How well do first-principles methods describe BiI3-type VBr3?

### Lattice constant c
| source | value | notes |
|---|---|---|
| measured | 18.53 Å | - |
| rev-vdW-DF2 | 18.2 Å | calculated |

### Density
| source | value | notes |
|---|---|---|
| measured | 4.2 g/cm³ | BiI3 type, 298 K, pycnometer |
| measured | 4.41 g/cm³ | X-ray density |
| r²SCAN+rVV10 | 4.42 g/cm³ | calculated |
| optB88-vdW | 4.5 g/cm³ | calculated |
| rev-vdW-DF2 | 4.571 g/cm³ | calculated |

### Cohesive energy
| source | value | notes |
|---|---|---|
| measured | 3.36 eV per atom | heats of formation |
| r²SCAN+rVV10 | 3.51 eV/atom | calculated |

### Lattice constant a
| source | value | notes |
|---|---|---|
| measured | 6.4 Å | - |
| measured | 6.382 Å | rhombohedral BiI3 type, single crystal, 300 K, hexagonal setting, single-crystal neutron diffraction |
| rev-vdW-DF2 | 6.33 Å | calculated |

### Formation energy
| source | value | notes |
|---|---|---|
| measured | -447.9 kJ/mol, or -1.161 eV/atom | formation enthalpy, 298 K |
| optB88-vdW | -0.933 eV/atom | calculated |
| r²SCAN+rVV10 | -1.164 eV/atom | calculated |